DFT results

## PrTi<sub>6</sub>As<sub>7</sub>O<sub>24</sub> [P1]
r²SCAN results
volume: 13 Å³ per atom

## Ni<sub>2</sub>Si<sub>3</sub> [P-3m1]
r²SCAN results
volume: 12 Å³ per atom

## Sc<sub>2</sub>Ti<sub>2</sub>O<sub>7</sub> [C2/m]
r2SCAN+U results
volume: 13 Å³ per atom

## Li<sub>4</sub>CrO<sub>4</sub> [Cmcm]
r2SCAN+U results
volume: 10 Å³ per atom

## chalcopyrite copper gallium diselenide
r²SCAN results
volume: 22 Å³ per atom
measured: volume = 21.76 Å³/atom (293 K, diffraction)

## Cu<sub>2</sub>InAlS<sub>4</sub> [I-42m]
r²SCAN results
volume: 20 Å³ per atom

## TaPd12In3 [P4/mmm]
r²SCAN results
volume: 16 Å³ per atom

## Ba<sub>2</sub>MoO<sub>4</sub> [I4/mmm]
HSE results
volume: 16 Å³ per atom